First-principles data

1. ordered Sc$_{0.75}$In$_{0.25}$N (R-3m, No. 166), +0.8% uniaxial strain along [0001]: PET-OMat-S (machine-learned potential) energy relative to the unstrained cell 0.772 meV/atom, uniaxial stress, positive in tension 2.628 GPa
2. Na2MoO4 (Fd-3m), -1.5% biaxial strain in the (111) plane: PBE (remark: without LO-TO splitting) highest zone-center phonon frequency 876 cm⁻¹ [experiment: unstrained Na2MoO4 (cubic spinel, Fd-3m): highest zone-centre phonon = 888 cm⁻¹ (powder, 300 K, Raman spectroscopy)]
3. ordered Ge$_{0.75}$Si$_{0.25}$ (P-6m2, No. 187), +3% uniaxial strain along [0001], other dimensions held: r²SCAN theoretical smallest direct gap 0.584 eV
4. IrCo$_{3}$ (Pmm2, No. 25), +3% biaxial strain in the (001) plane: PBE volume 12.4 Å³ per atom
5. InGa$_{2}$AsSb$_{2}$ (I-4m2, No. 119): PBEsol density of states within about 0.2 eV of the Fermi level 0.386 states/eV per atom
6. CsCl-type RuSi (Pm-3m, No. 221): PBEsol (remark: without LO-TO splitting) highest zone-center phonon frequency 240 cm⁻¹
7. Ni$_{2}$MoIrSi$_{4}$ (Pm, No. 6): PBEsol volume 13.0 Å³ per atom
8. ordered CdSe$_{0.2}$Te$_{0.8}$ (I-4, No. 82), +3% uniaxial strain along [110]: LDA theoretical smallest direct gap 0.427 eV [experiment: unstrained CdSe0.2Te0.8 (alloy, F-43m): band gap = 1.43 eV (photoluminescence)]
9. SrBa$_{2}$Si$_{6}$N$_{2}$O$_{12}$ (P3, No. 143), at 6 GPa: PBEsol volume 12.4 Å³ per atom
10. In2GaAlO6 (R3), +3% uniaxial strain along [11-20], other dimensions held: PBEsol mean distance to the nearest neighbour 1.973 Å, shortest distance from O to its first shell of neighbours 1.897 Å, longest distance from O to its first shell of neighbours 2.301 Å
11. 1T-SnSe$_{2}$ (P-3m1, No. 164), +1% biaxial strain in the (0001) plane: HSE06+D3(BJ) theoretical band gap 0.88 eV [experiment: SnSe2 (P-3m1): band gap = 1.03 eV (n-type)]
12. ordered GeSe$_{0.5}$Te$_{0.5}$ (R-3m, No. 166), at 1.5 GPa: PBE change in volume -2.633 %
13. Zr$_{2}$NbCN$_{2}$ (P3m1, No. 156): PET-OMat-S (machine-learned potential) bulk modulus 244 GPa
14. B2 PtTi (Pm-3m, No. 221): PBE density of states within about 0.2 eV of the Fermi level 1.407 states/eV per atom, mean Fermi velocity 3.930 10⁵ m/s
15. Al$_{2}$NiRu (P4/mmm, No. 123), -1% uniaxial strain along [100]: revPBE density of states within about 0.2 eV of the Fermi level 0.347 states/eV per atom, mean Fermi velocity 5.335 10⁵ m/s
16. MoSSe (P3m1, No. 156): LDA lowest optical phonon at the zone centre (negative if imaginary) 163.7 cm⁻¹
17. Mn$_{3}$Li$_{3}$SbO$_{8}$ (C2/m, No. 12), +2.4% biaxial strain in the (001) plane: MACE-MPA-0 (machine-learned potential) energy relative to the unstrained cell 6.787 meV/atom, mean in-plane stress, positive in tension 3.886 GPa
18. M'-YTaO4 (P2/c), at 7.5 GPa: RPBE theoretical smallest direct gap 4.465 eV [experiment: YTaO4 (C2/c) at ambient pressure: band gap = 5.0 eV (transmittance)]
19. Y2ScAlO6 (P-6m2), at 3 GPa: PET-OMAD-S (machine-learned potential) volume 12.3 Å³ per atom
20. GaLiBr$_{4}$ (Cmmm, No. 65): GW (G0W0@PBE) theoretical band gap 2.76 eV
21. cubic LaAlO3 (Pm-3m), +3% uniaxial strain along [111], other dimensions held: HSE06@PBE theoretical smallest direct gap 5.222 eV [experiment: unstrained LaAlO3 (R-3c): band gap = 5.6 eV (single crystal, optical measurement)]
22. NaSb (P4/mmm), +1% biaxial strain in the (001) plane: PBEsol lattice constant a 3.270 Å, lattice constant c 4.788 Å, density 4.695 g/cm³, mean distance to the nearest neighbour 3.270 Å, shortest distance from Sb to its first shell of neighbours 3.270 Å, longest distance from Sb to its first shell of neighbours 3.328 Å [experiment: unstrained NaSb (P21/c): density = 4.03 g/cm³ (X-ray)]
23. Ni$_{3}$La (R-3m, No. 166), +0.5% biaxial strain in the (0001) plane: PBEsol strain normal to the (0001) plane -0.443 %
24. Nb$_{2}$CSi (Pmmn, No. 59), at 3 GPa: PBEsol volume 13.7 Å³ per atom
25. PbMgO$_{3}$ (Pnma, No. 62), at 5 GPa: r2SCAN+D3(BJ) (remark: doubtful: it includes the strain energy of another functional's geometry) enthalpy relative to the R3c structure 115.8 meV/atom
26. CsPbBrCl2 (P4/mmm), +0.75% uniaxial strain along [001]: PBE energy relative to the unstrained cell 0.233 meV/atom, uniaxial stress, positive in tension 0.309 GPa, hole mass (harmonic mean over directions) 0.196 m_e
27. Ag2TaSbO6 (R-3), +1.8% shear strain between [1-100] and [0001]: PBE energy relative to the unstrained cell 1.056 meV/atom, shear stress 1.526 GPa
28. NbZrN$_{2}$ (P-6m2, No. 187), +3% uniaxial strain along [11-20]: PBE density of states within about 0.2 eV of the Fermi level 0.428 states/eV per atom, mean Fermi velocity 4.149 10⁵ m/s, energy relative to the unstrained cell 13.02 meV/atom, uniaxial stress, positive in tension 11.92 GPa
29. Li2H6SeSO10 (P1): r2SCAN+D3(BJ)-ATM (remark: doubtful: this method may have relaxed the cell to another structure than the given one) hole mass (harmonic mean over directions) 4.133 m_e
30. cubic ZrSrO$_{3}$ (Pm-3m, No. 221): PBE (remark: doubtful) hole mass (harmonic mean over directions) 1.276 m_e
31. Sn3Si2C3 (Pm), on the lattice of Ge3Si2C3: PBE+D3 density of states within about 0.2 eV of the Fermi level 0.083 states/eV per atom
32. TaNaN$_{2}$ (R-3m, No. 166): r²SCAN (remark: doubtful) hole mass (harmonic mean over directions) 0.341 m_e